Calculated properties

* Y4Pd4GaBi in P4/m: DFT-PBE formation energy -0.86 eV atom⁻¹
* Y3Sc4GaN8 in Pm: PET-OMat-S (machine-learned potential) formation energy -1.59 eV atom⁻¹
* Ca2N in R-3m: DFT (LDA) formation energy -1.22 eV atom⁻¹
* Ba3HfTi2O9 in P4/mmm: DFT-PBE (remark: doubtful: it includes the strain energy of another functional's geometry) formation energy -3.16 eV atom⁻¹
* AlN in F-43m: optB88-vdW formation energy -1.82 eV atom⁻¹; vs lab value: AlN (wurtzite, P63mc): formation enthalpy -318.4 kJ/mol, or -1.65 eV/atom (300 K)
* CuSe in P42/mmc: DFT-r2SCAN (remark: doubtful: it includes the strain energy of another functional's geometry) formation energy -0.13 eV atom⁻¹; vs lab value: CuSe (P63/mmc): formation enthalpy -0.205 eV per atom (at 298 K, by calorimetry)
* HgCdSeTe in P3m1: DFT (LDA) formation energy -0.24 eV atom⁻¹
* VW2Mo3C6 in P3m1: DFT-r2SCAN formation energy -0.21 eV atom⁻¹
* MoRu2IrO8 in Cmm2: revTPSS (remark: doubtful: it includes the strain energy of another functional's geometry) formation energy -1.09 eV atom⁻¹
* TaWSe4, sheet: RPBE (remark: doubtful: it includes the strain energy of another functional's geometry) formation energy -0.59 eV atom⁻¹
* V2OSeI2 in P4mm: DFT (LDA) (remark: doubtful: it includes the strain energy of another functional's geometry) formation energy -1.10 eV atom⁻¹
* GeSiS2Se2 in C2, C2 configuration, 50% heteroatomic pairs: DFT-PBE (remark: doubtful: it includes the strain energy of another functional's geometry) formation energy -0.37 eV atom⁻¹
* ordered Ge0.5Si0.5C in P3m1: PET-MAD-S 1.6 (machine-learned potential) formation energy 0.02 eV atom⁻¹
* NaNbO3 in R3m: DFT-PBEsol formation energy -2.59 eV atom⁻¹; vs lab value: NaNbO3 (orthorhombic perovskite, Pbcm): formation enthalpy -1299 kJ/mol (powder, 298 K, oxide melt solution calorimetry with thermochemical cycle)
* Hf3GeO8 in Pm-3m: r²SCAN+rVV10 formation energy -3.17 eV atom⁻¹
* ordered Ta0.4Nb0.6C in C2/m: DFT-r2SCAN formation energy -0.72 eV atom⁻¹